Calculated properties

r2SCAN+rVV10 predicts that Mg3Sb2As4 [I4_122] has a volume of 26.2 Å³/atom.
r2SCAN meta-GGA predicts that Mg2Cr5C3 [R-3m] (non-spin-polarized) has a volume of 11.3 Å³/atom.
r2SCAN meta-GGA gives Ba4CuInBi4 [Pnma] a volume of 39.4 Å³/atom.
r2SCAN meta-GGA predicts that Fe5Pt2 [C2/m] has a volume of 13.0 Å³/atom.
r2SCAN meta-GGA gives HfTc2O6 [C2/m] a volume of 11.3 Å³/atom.
r2SCAN+U predicts that Cr4Nb5O18 [P4_2nm] has a volume of 11.0 Å³/atom.
r2SCAN+U gives Fe5O7 [Cm] a volume of 9.8 Å³/atom.
r2SCAN+rVV10 predicts that Ge2S4F [C2/c] has a volume of 25.6 Å³/atom.
r2SCAN+rVV10 predicts that MgPtP2 [P-3m1] has a volume of 17.0 Å³/atom.
r2SCAN meta-GGA gives CaIn2O2 [Cm] a volume of 16.8 Å³/atom.
In the lab, B2O3 (P3121) shows a volume of 9.05 Å³/atom (diffraction). r2SCAN+rVV10 gives β-B2O3 [Cmc21] a volume of 7.4 Å³/atom.
r2SCAN+rVV10 predicts that Pt2Se [R-3m] has a volume of 19.1 Å³/atom.
r2SCAN+rVV10 gives WOSe [P21/m] a volume of 16.5 Å³/atom.
r2SCAN meta-GGA predicts that Ca2LaAgFe4O12 [R32] has a volume of 10.8 Å³/atom.
In the lab, In (I4/mmm) shows a volume of 26.14 Å³/atom (diffraction). r2SCAN meta-GGA gives indium [R-3m] (non-spin-polarized) a volume of 27.2 Å³/atom.
r2SCAN meta-GGA predicts that In2Mo3N6 [P6_3/mcm] (non-spin-polarized) has a volume of 11.4 Å³/atom.
r2SCAN meta-GGA predicts that BaCaPtAs2 [Cmcm] has a volume of 25.5 Å³/atom.
r2SCAN meta-GGA predicts that niobium dioxyfluoride [R3] has a volume of 18.4 Å³/atom.
r2SCAN+rVV10 gives ErZrSbO5 [Pbcn] a volume of 13.5 Å³/atom.
DFT (PBEsol) gives TmTe2 [P4/nmm] a volume of 27.3 Å³/atom.
r2SCAN+U gives Ti2NbO5 [P4/mmm] a volume of 13.0 Å³/atom.
Experimentally, K2MnO4 (Pnma) has a volume of 16.65 Å³/atom (diffraction). r2SCANh predicts that potassium manganate [Pnma] has a volume of 16.3 Å³/atom.
r2SCAN+U predicts that Gd2V2O7 [P-1] has a volume of 13.0 Å³/atom.
r2SCAN meta-GGA predicts that Ti2CrSn4 [P2_1/m] (non-spin-polarized) has a volume of 20.0 Å³/atom.
r2SCAN+rVV10 predicts that PNO5 [P21/m] has a volume of 11.3 Å³/atom.
r2SCAN meta-GGA gives Co5AlSi2 [Immm] a volume of 10.8 Å³/atom.
r2SCAN meta-GGA gives Ti5CrB9 [Cmcm] a volume of 9.0 Å³/atom.
r2SCAN meta-GGA gives BaHfAg4 [Pmma] a volume of 24.7 Å³/atom.
r2SCAN+U gives Cu5O4 [P4/mbm] a volume of 11.0 Å³/atom.
r2SCAN meta-GGA gives NaSmUO5 [P2_1/c] a volume of 14.3 Å³/atom.
r2SCAN+rVV10 gives Fr2RbSb [F-43m] a volume of 47.4 Å³/atom.
r2SCAN meta-GGA gives AuGeN [P21/m] a volume of 15.0 Å³/atom.